Computed values

B₂Co₆Sn₅ (space group P6̄2m, #189) by r²SCAN -> incompressibility 159 GPa
magnesium selenide (space group Pm3̄n, #223) by r²SCAN+rVV10 -> incompressibility 40 GPa; vs measured: MgSe (Fm-3m): bulk modulus = 62.8 GPa (powder, energy-dispersive X-ray diffraction under pressure)
In₁₁Se₁₆ (space group P4̄m2, #115) by r²SCAN+rVV10 -> incompressibility 47 GPa
AgAlSe₄Sn (space group Imma, #74) by r²SCAN -> incompressibility 64 GPa
Ca₅InMg₄ (space group P4/mmm, #123) by r²SCAN -> incompressibility 29 GPa
AlZn (space group Cm, #8) by r²SCAN -> incompressibility 89 GPa
AsP₄Sn₅ (space group Immm, #71) by r²SCAN -> incompressibility 80 GPa
nickel diphosphide (space group Pnnm, #58) by r²SCAN -> incompressibility 153 GPa